Formula, Symmetry, Theory, Bulk modulus [GPa], observed
rhombohedral Sb2Te3, R-3m, vdW-DF-cx, 39, bulk modulus = 40 GPa (equation of state with B' = 4.0)
cyanospinel K2Hg(CN)4, -, PBE, 15, -